First-principles data

[HSE06] ZnTa2O6 [Pbcn]: calculated minimum direct band gap = 4.73 eV, calculated E_g^SOC = 4.61 eV; vs measured: band gap 4.36 eV
[r2SCANh] IrTaO4 [I4_1md]: calculated minimum direct band gap = 2.22 eV, calculated E_g^SOC = 2.11 eV, volumetric mass density = 10.73 g/cm³, energy relative to the most stable decomposition products = 60 meV per atom
[r2SCAN] LaBiTeO6 [P2_12_12_1]: calculated minimum direct band gap = 3.58 eV
[HSE06] Li2MgS2 [P-3m1]: calculated minimum direct band gap = 4.88 eV, volumetric mass density = 2.13 g/cm³, energy relative to the most stable decomposition products = 20 meV per atom
[r2SCAN+U] MoO3 [I4/m]: calculated minimum direct band gap = 3.24 eV; vs measured: MoO3 (orthorhombic alpha-MoO3, Pnma): smallest direct gap 3.2 eV (nanostructure, diffuse reflectance spectroscopy)
[HSE06] MnPt3O8 [R-3m]: calculated minimum direct band gap = 3.38 eV, calculated E_g^SOC = 3.14 eV, volumetric mass density = 8.24 g/cm³, energy relative to the most stable decomposition products = 54 meV per atom
[HSE06] InAl2Sb3 [Amm2]: calculated minimum direct band gap = 1.41 eV
[r2SCANh] LiAlTiO4 [Pnma]: calculated minimum direct band gap = 4.23 eV, volumetric mass density = 3.79 g/cm³, energy relative to the most stable decomposition products = 17 meV per atom
[HSE06] CsZnP [I4/mmm]: calculated minimum direct band gap = 1.58 eV, calculated E_g^SOC = 1.57 eV, volumetric mass density = 2.93 g/cm³, energy relative to the most stable decomposition products = 56 meV per atom
[HSE06] LiBr [P63/mmc]: calculated minimum direct band gap = 6.18 eV; vs measured: LiBr (Fm-3m): band gap 7.6 eV
[HSE06] CuSnNb3S6 [P6_3]: calculated minimum direct band gap = 0.90 eV
[HSE06] TlNdTe2 [R-3m] (remark: 4f levels left out): calculated minimum direct band gap = 1.80 eV
[HSE06] CaZrO3 [R-3]: calculated minimum direct band gap = 6.56 eV, calculated E_g^SOC = 6.52 eV
[HSE06] Zn2SnAs2I2 [P-4m2]: calculated minimum direct band gap = 1.70 eV
[r2SCAN+D4] GeSe [R-3m]: calculated minimum direct band gap = 0.34 eV; vs measured: GeSe (Pnma): smallest direct gap 1.15 eV (single crystal, room-temperature absorption)
[HSE06] Ag2SiO3 [P2_1/c]: calculated minimum direct band gap = 1.98 eV